Computed values

When NbAlO4 [Imm2] is calculated with PET-MAD-S 1.6 (machine-learned potential), the atomic volume is 16.6 Å^3/atom. We ran PBEsol on AlCrTaC [P-3m1] (at 20 GPa) and found that its atomic volume is 11.6 Å^3/atom. We ran revPBE+D3(BJ) on KLaO2 [R-3m] (at 10 GPa) and found that its atomic volume is 19.6 Å^3/atom. In the lab, KLaO2 (R-3m) at ambient pressure shows a volume of 18.49 Å³/atom (diffraction). When LiBaBi [P-6m2] is calculated with MACE-MPA-0 (machine-learned potential), the atomic volume is 34.6 Å^3/atom. When BeIBr [Ima2] ((001) plane strained biaxially by -2.4%) is calculated with r²SCAN+D3(BJ), the atomic volume is 30.2 Å^3/atom. When monoclinic Cr3Se4 [C2/m] is calculated with PBE, the atomic volume is 20.0 Å^3/atom. We ran r2SCAN on ordered SrHf0.5Ti0.5O3 [Amm2] (-1.2% [100] uniaxial strain) and found that its atomic volume is 13.0 Å^3/atom. When Zn5Ni5CaSr [Cmm2] (+1.5% [100] uniaxial strain) is calculated with LDA, the atomic volume is 14.7 Å^3/atom. When In2PN [R3m] is calculated with PET-OMAD-S (machine-learned potential), the atomic volume is 20.2 Å^3/atom. We ran LDA on berndtite (SnS2) [P-3m1] ((0001) plane strained biaxially by -1.6%) and found that its atomic volume is 21.4 Å^3/atom. We ran PET-OMat-S (machine-learned potential) on CoMgO2 [Pmmm] ((100) plane strained biaxially by +2%) and found that its atomic volume is 10.0 Å^3/atom. When LaPt5 [P6/mmm] is calculated with PET-OMAD-S (machine-learned potential), the atomic volume is 18.4 Å^3/atom. As measured, it has a volume of 18.42 Å³/atom (diffraction). We ran r2SCAN on LaZrNO2 [Pmma] (at 10 GPa) and found that its atomic volume is 13.7 Å^3/atom. When SnNiIn2 [Fm-3m] is calculated with PET-OMat-S (machine-learned potential), the atomic volume is 22.0 Å^3/atom. We ran PET-OMAD-S (machine-learned potential) on ZnMgPI [P3m1] (at 4 GPa) and found that its atomic volume is 24.8 Å^3/atom. We ran LDA on BiNaF4 [R-3m] and found that its atomic volume is 14.1 Å^3/atom. When InCuGaO4 [R3m] (at 7.5 GPa) is calculated with SevenNet-l3i5 (machine-learned potential), the atomic volume is 11.4 Å^3/atom. When AuCdSn2 [P-6m2] (+2.4% uniaxial strain along [11-20]) is calculated with SevenNet-l3i5 (machine-learned potential), the atomic volume is 25.7 Å^3/atom. We ran PBE on Ru3Mn9ReB [P63/mmc] and found that its atomic volume is 13.8 Å^3/atom. We ran PBE on Nb4Pb3Ba3S16 [C2/m] and found that its atomic volume is 29.3 Å^3/atom. When ordered BaTi0.5Zr0.5O3 [P4/mmm] (at 6 GPa) is calculated with rigid-ion Morse (force field), the atomic volume is 13.4 Å^3/atom. When PbCaO2 [P-6m2] is calculated with r²SCAN+D3(BJ), the atomic volume is 15.5 Å^3/atom. We ran PBE on Sn4CdSSe4 [Imm2] and found that its atomic volume is 27.8 Å^3/atom. We ran PET-OMat-S (machine-learned potential) on CdS [R3m] (started as R3m (form 2)) and found that its atomic volume is 26.2 Å^3/atom. In experiments on CdS (F-43m), the volume is 24.81 Å³/atom (diffraction). When cubic SrTiO3 [Pm-3m] (-2% uniaxial strain along [001]) is calculated with optB88-vdW, the atomic volume is 12.0 Å^3/atom. When unstrained SrTiO3 (Pm-3m) is measured, the volume is 11.91 Å³/atom (diffraction). When rock-salt ScN is calculated with r2SCAN, the atomic volume is 11.5 Å^3/atom. In experiments on it, the volume is 10.94 Å³/atom (diffraction). We ran PBE on ordered K0.5Na0.5TaO3 [P4/mmm] ((110) plane strained biaxially by +2.4%) and found that its atomic volume is 13.2 Å^3/atom. When NbTa3Si4 [Pmmm] (at 10 GPa) is calculated with r2SCAN, the atomic volume is 14.9 Å^3/atom. When Ru3Pt [Pm-3m] is calculated with PBEsol, the atomic volume is 13.7 Å^3/atom. When VNa3Sb2Cl2 [Fmm2] is calculated with PBE, the atomic volume is 27.1 Å^3/atom. We ran MACE-MPA-0 (machine-learned potential) on ScAs [F-43m] and found that its atomic volume is 29.1 Å^3/atom. Experimentally, ScAs (Fm-3m) has a volume of 20.39 Å³/atom (diffraction). When PbSi3 [R3m] is calculated with WC, the atomic volume is 24.3 Å^3/atom.